DFT results

Calculations on titanium dioxide [#137] (in the unit cell of ZrO2) with AM05 yield a calculated smallest direct gap of 2.030 eV. In experiments on unstrained TiO2 (anatase, I41/amd), the smallest direct gap is 3.98 eV (experiment quoted from earlier work).